When Ca2Ni3 [P-3m1] is calculated with PBEsol+DMFT, the maximum long-time d-shell magnetic moment in the paramagnetic phase is 0.162 Bohr magnetons, the largest instantaneous d-shell magnetic moment is 0.986 Bohr magnetons and the mass enhancement factor is 1.581. When wurtzite GaP [P63mc] (+3% (11-20) biaxial strain) is calculated with PBEsol, the calculated bandgap energy is 1.03 eV. In the lab, GaP (P63mc) shows a band gap of 2.19 eV (nanostructure, film, 10 K, photoluminescence excitation). We ran r2SCAN on monoclinic AlNbO4 [C2/m] and found that its K0 is 194 GPa. When CdCN2 [R-3m] (+3% shear strain between [0001] and [11-20]) is calculated with rev-vdW-DF2, the calculated bandgap energy is 2.23 eV. When TlSeS [P21/c] is calculated with MS-B86bl, the calculated smallest valence-to-conduction band gap at the same k-point is 1.208 eV. We ran vdW-DF3-opt1 on Mg2Ca2AsTe2Cl [Imm2] and found that its cell volume per atom is 26.6 A^3/atom. When YScIn2N4 [P4/mmm] (+3.6% biaxial strain in the (001) plane) is calculated with LDA (remark: doubtful), the lowest optical phonon frequency at Γ (imaginary shown as negative) is -179.7 cm-1. When BiBa4Cl5 [Immm] is calculated with PBEsol, the lowest optical phonon frequency at Γ (imaginary shown as negative) is 39.19 cm-1. When In3GaAlSb5 [Imm2] is calculated with r2SCAN, the hole effective mass (harmonic mean over directions) is 0.062 m_0. When HgTe [P42/mnm] is calculated with Stillinger-Weber (force field), the lowest optical phonon frequency at Γ (imaginary shown as negative) is 15.55 cm-1. When SiGeO4 [P1] is calculated with r²SCAN+D3(BJ)-ATM (remark: doubtful: it includes the strain energy of another functional's geometry), the heat of formation is -2.39 eV per atom. When Al6PAs4Sb [P3m1] is calculated with HSE06, the electron effective mass is 0.38 m_0.